Compound; Symmetry; System; Theory; Remark; Result; lab value
ScAlN2 (scandium aluminum nitride); No. 164; Cd incorporated on the Al sublattice (CdAl) (site 1 of 2), 1 in 12; LDA; -; "calculated largest energy gap near the Fermi level 0.261 eV; calculated energy of the lowest unoccupied state relative to the highest occupied state 0.000 eV"; -
La2C3; I-43d; neutral C vacancy, 40-atom cell, La-rich; PBE; -; defect formation enthalpy ΔHf 0.5 eV; -
CsGaTe2 (cesium gallium telluride); No. 15; -; PBE0; -; "calculated largest energy gap near the Fermi level 2.973 eV; calculated energy of the lowest unoccupied state relative to the highest occupied state 2.973 eV"; -
In4P3As; No. 1; Sn incorporated on the In sublattice (SnIn) (site 1 of 4), 1 in 16; SevenNet-l3i5 (machine-learned potential); -; substitution energy E_sub 0.5 eV; -
Ba2YTaO6; Fm-3m; (110) surface, 6.0 Å film; HSE06@PBE; -; calculated E_gap 3.6 eV; bulk Ba2YTaO6 (Fm-3m): band gap 4.6 eV (powder, diffuse reflectance)
Ca2CuO3; Immm; -; revPBE; -; calculated E_gap 0.0 eV; band gap 1.7 eV (electron spectroscopy)
Al4PAs2Sb; Cm; -; HSE06; -; calculated lowest direct band-gap energy E_dir 1.702 eV; -
γ-tin nitride; -; In incorporated on the Sn sublattice (InSn) (4-fold site), 1 in 12; PBEsol; -; largest single-site spin moment (m_max) 0.094 Bohr magnetons; -
TiSnS4; Imma; -; PBEsol; -; B0 42 GPa; -
CGeSi6; No. 156; In incorporated on the Ge sublattice (InGe), 1 in 4; r²SCAN; doubtful: it includes the strain energy of another functional's geometry; substitution energy E_sub 1.4 eV; -
Ge7Si3; No. 8; P incorporated on the Ge sublattice (PGe) (site 1 of 7), 1 in 21; PBEsol; -; "a 6.862 Å; lattice constant b 3.965 Å; unit cell dimension c 16.27 Å; mean dopant–neighbour distance over the 4 closest atoms 2.403 Å; lattice volume change on a per-atom basis -0.470 %"; -
MoReS4 (molybdenum rhenium sulfide); No. 8; free-standing 2D crystal, 1 layer; PBE+D3(BJ); -; cleavage energy 0.6 J m-2; -